DFT results

LAK run on Tl3TaS4 in I-43m, No. 217 finished: band gap calculated with the LAK functional = 3.05 eV; vs expt.: band gap 2.6 eV
LAK run on RbCu2VS4 in Ama2, No. 40 finished: band gap calculated with the LAK functional = 1.36 eV; vs expt.: band gap 1.45 eV (optical measurement)